{"compound": "Ba2AlTaO6", "space_group": "P63mc", "method": "HSE", "computed bandgap energy [eV]": 5.07}
{"compound": "orthorhombic LaScO3", "method": "DD-r²SCANH with spin-orbit coupling", "computed bandgap energy [eV]": 6.67, "expt.": "band gap = 6.0 eV (onset of optical conductivity)"}
{"compound": "Ta2Cu2CS2", "space_group": "No. 164", "method": "r²SCAN", "computed bandgap energy [eV]": 0.00}
{"compound": "Cs2Rb6K4Na2Si4Te3F24", "space_group": "No. 166", "method": "HSE", "computed bandgap energy [eV]": 2.89}